First-principles data

When orthorhombic ordered InTe₀.₅S₀.₅ (Fmmm) is calculated with DFT-PBEsol, the lattice constant a is 6.883 Å, the lattice constant b is 11.34 Å, the lattice constant c is 11.50 Å, the density is 5.760 g/cm³, the mean distance to the nearest neighbour is 2.811 Å and the shortest distance from Te to its first shell of neighbours is 2.806 Å. When trigonal Zn₂CdMgS₄ (P3m1) is calculated with DFT-r2SCAN, the lattice constant a is 3.936 Å, the lattice constant c is 12.96 Å, the density is 3.778 g/cm³, the mean distance to the nearest neighbour is 2.376 Å, the shortest distance from Mg to its first shell of neighbours is 2.420 Å and the longest distance from Mg to its first shell of neighbours is 2.453 Å. We ran rev-vdW-DF2 on monoclinic Mn₂P₂S₃Se₃ (Cm) and found that its lattice constant a is 6.164 Å, its lattice constant b is 10.69 Å, its lattice constant c is 6.878 Å, its density is 3.880 g/cm³, its mean distance to the nearest neighbour is 2.203 Å and its β of the conventional cell is 107.5 °. We ran DFT-PBE on trigonal NiLiO₆Cl (P312) ((112̄0) plane strained biaxially by +1%) and found that its lattice constant a is 4.714 Å, its lattice constant c is 4.771 Å, its density is 3.589 g/cm³, its mean distance to the nearest neighbour is 1.768 Å, its shortest distance from Li to its first shell of neighbours is 2.214 Å and its longest distance from Li to its first shell of neighbours is 2.267 Å. When a freestanding sheet of Ge₂MnTe₄ is calculated with rev-vdW-DF2, the lattice constant a is 3.980 Å, the mean distance to the nearest neighbour is 2.742 Å and the height between the outermost atoms is 10.65 Å. We ran DFT-PBE on rhombohedral silver bismuth selenide (ε_[0001] = +1.5%, uniaxial) and found that its lattice constant a is 4.178 Å, its lattice constant c is 20.16 Å, its density is 7.761 g/cm³, its mean distance to the nearest neighbour is 2.918 Å, its shortest distance from Ag to its first shell of neighbours is 2.895 Å and its longest distance from Ag to its first shell of neighbours is 2.895 Å. As measured, unstrained AgBiSe2 (P-3m1) has a density of 7.95 g/cm³ (300 K, X-ray density). As measured, unstrained AgBiSe2 (R-3m) has a = 4.165, c = 19.793 Å (diffraction). We ran DFT-PBE on face-centered cubic cobalt (ε_[111] = +1.5%, uniaxial) and found that its lattice constant a is 3.533 Å, its density is 8.877 g/cm³, its mean distance to the nearest neighbour is 2.483 Å, its shortest distance from Co to its first shell of neighbours is 2.483 Å, its longest distance from Co to its first shell of neighbours is 2.513 Å and its mean transverse strain is -0.310 %. As measured, unstrained Co (cubic, Fm-3m) has a = 3.561 Å. As measured, unstrained Co (fcc, Fm-3m) has a density of 8.8 g/cm³ (298 K). We ran DFT-PBEsol on tetragonal Mg₂GeSiP₄ (I4̄) (10 GPa) and found that its lattice constant a is 5.941 Å, its lattice constant c is 8.232 Å, its density is 3.122 g/cm³, its mean distance to the nearest neighbour is 2.258 Å and its mean distance from the P site to its 4 nearest neighbours is 2.345 Å. We ran DFT-PBE on hexagonal InNi₂ (P6₃/mmc) (6 GPa) and found that its lattice constant a is 4.257 Å, its lattice constant c is 5.172 Å, its density is 9.499 g/cm³, its mean distance to the nearest neighbour is 2.501 Å, its shortest distance from In to its first shell of neighbours is 2.458 Å and its longest distance from In to its first shell of neighbours is 2.777 Å. When InNi2 (NiAs type, P63/mmc) at ambient pressure is measured, a = 4.2 Å. When InAl2P3 (P3m1) (+2% uniaxial strain along [1-100]) is calculated with DFT-PBE, the lattice constant a is 4.049 Å, the lattice constant c is 9.772 Å, the density is 3.174 g/cm³, the mean distance to the nearest neighbour is 2.409 Å, the shortest distance from Al to its first shell of neighbours is 2.367 Å and the longest distance from Al to its first shell of neighbours is 2.449 Å. We ran DFT (LDA) on tetragonal Sn₂Ag₃Zr₃ (P4mm) and found that its lattice constant a is 4.425 Å, its lattice constant c is 7.889 Å, its density is 8.973 g/cm³ and its mean distance to the nearest neighbour is 2.887 Å. When tetragonal NbTaTiC₃ (I4mm) (ε_[110] = +1%, uniaxial) is calculated with DFT-r2SCAN, the lattice constant a is 3.151 Å, the lattice constant c is 13.26 Å, the density is 9.028 g/cm³, the mean distance to the nearest neighbour is 2.171 Å, the shortest distance from C to its first shell of neighbours is 2.158 Å and the longest distance from C to its first shell of neighbours is 2.292 Å. When CoNiCu2 (Cmmm) is calculated with DFT-PBE, the lattice constant a is 4.971 Å, the lattice constant b is 7.416 Å, the lattice constant c is 2.483 Å, the density is 8.879 g/cm³ and the mean distance to the nearest neighbour is 2.483 Å. When rhombohedral MnRb₂Se₂O₆ (R3̄m) is calculated with PBE+U, the lattice constant a is 5.761 Å and the lattice constant c is 19.93 Å. When monoclinic AlGaIn₂O₆ (Cm) is calculated with DFT-r2SCAN, the lattice constant a is 12.31 Å, the lattice constant b is 3.196 Å, the lattice constant c is 5.948 Å, the density is 6.033 g/cm³, the mean distance to the nearest neighbour is 1.913 Å and the β of the conventional cell is 96.65 °. When tetragonal BiLiS₂ (P4/mmm) ((001) plane strained biaxially by +2.25%) is calculated with DFT-PBE, the lattice constant a is 4.096 Å, the lattice constant c is 5.419 Å, the density is 5.116 g/cm³, the mean distance to the nearest neighbour is 2.710 Å, the shortest distance from S to its first shell of neighbours is 2.710 Å and the longest distance from S to its first shell of neighbours is 2.896 Å. When tetragonal In₂Ni₉Ho (P4/mbm) is calculated with DFT-PBE, the lattice constant a is 8.213 Å and the lattice constant c is 4.825 Å. In the lab, it shows a = 8.197, c = 4.81 Å (YNi9In2 type). We ran DFT-PBE on hexagonal Pd₂Ge (P6₃/mmc) (6 GPa) and found that its lattice constant a is 4.286 Å, its lattice constant c is 5.573 Å, its density is 10.69 g/cm³, its mean distance to the nearest neighbour is 2.579 Å, its shortest distance from Pd to its first shell of neighbours is 2.475 Å and its longest distance from Pd to its first shell of neighbours is 2.840 Å. In the lab, Pd2Ge (Fe2P type, P-62m) at ambient pressure shows a density of 10.69 g/cm³ (X-ray density). When hexagonal zinc telluride (P6₃mc) is calculated with DFT-PBE, the lattice constant a is 4.360 Å, the lattice constant c is 7.174 Å, the density is 5.426 g/cm³, the mean distance to the nearest neighbour is 2.675 Å, the shortest distance from Zn to its first shell of neighbours is 2.675 Å and the longest distance from Zn to its first shell of neighbours is 2.682 Å. Measurements on it find a = 4.31, c = 7.09 Å (hexagonal high-temperature form, high-temperature form, above 430 C). Measurements on ZnTe (cubic, F-43m) find a density of 5.72 g/cm³ (298 K). When monoclinic MnBaAsCl (Cm) is calculated with rev-vdW-DF2, the lattice constant a is 7.451 Å, the lattice constant b is 4.398 Å, the lattice constant c is 7.048 Å, the density is 4.351 g/cm³, the mean distance to the nearest neighbour is 2.655 Å and the β of the conventional cell is 90.32 °. When hexagonal BaTiS3 (P63/mmc) (at 1.5 GPa) is calculated with DFT-PBE, the lattice constant a is 6.707 Å, the lattice constant c is 5.790 Å, the density is 4.143 g/cm³, the mean distance to the nearest neighbour is 2.611 Å, the shortest distance from S to its first shell of neighbours is 2.425 Å and the longest distance from S to its first shell of neighbours is 2.425 Å. In experiments on BaTiS3 (BaNiO3 type, P63/mmc) at ambient pressure, a = 6.73, c = 5.829 Å (hexagonal axes, may be orthorhombic). We ran DFT-PBEsol on Ruddlesden-Popper MoSr₂O₄ (8 GPa) and found that its lattice constant a is 3.825 Å, its lattice constant c is 12.60 Å, its density is 6.040 g/cm³, its mean distance to the nearest neighbour is 2.084 Å, its shortest distance from O to its first shell of neighbours is 1.912 Å and its longest distance from O to its first shell of neighbours is 2.076 Å. Experiment gives MoSr2O4 (K2MgF4 type, I4/mmm) at ambient pressure a = 3.92, c = 12.84 Å. We ran DFT-PBEsol on orthorhombic CuInO (Aem2) (ε_[100] = -1.5%, uniaxial) and found that its lattice constant a is 10.30 Å, its lattice constant b is 6.375 Å, its lattice constant c is 6.040 Å, its density is 6.511 g/cm³, its mean distance to the nearest neighbour is 1.984 Å and its shortest distance from In to its first shell of neighbours is 2.102 Å. When LuBi2O4Cl (P4/mmm) (-1.5% biaxial strain in the (001) plane) is calculated with DFT-PBE, the lattice constant a is 3.797 Å, the lattice constant c is 9.133 Å, the density is 8.731 g/cm³, the mean distance to the nearest neighbour is 2.384 Å, the shortest distance from Lu to its first shell of neighbours is 2.327 Å and the longest distance from Lu to its first shell of neighbours is 2.327 Å. In the lab, unstrained LuBi2O4Cl (P4/mmm) shows a = 3.823, c = 8.856 Å (diffraction).